conichalcite CaCu(AsO4)(OH): calculated and measured properties

### Density
| source | value | notes |
|---|---|---|
| r2SCAN | 4.34 g/cm³ | calculated |
| r2SCAN+U | 4.34 g/cm³ | calculated |
| measured | 4.29 g/cm³ | conichalcite, calculated from measured cell, X-ray cell |

### Volume
| source | value | notes |
|---|---|---|
| r2SCAN | 11.04 Å³/atom | calculated |
| r2SCAN+U | 11.03 Å³/atom | calculated |
| measured | 10.99 Å³/atom | 293 K, diffraction |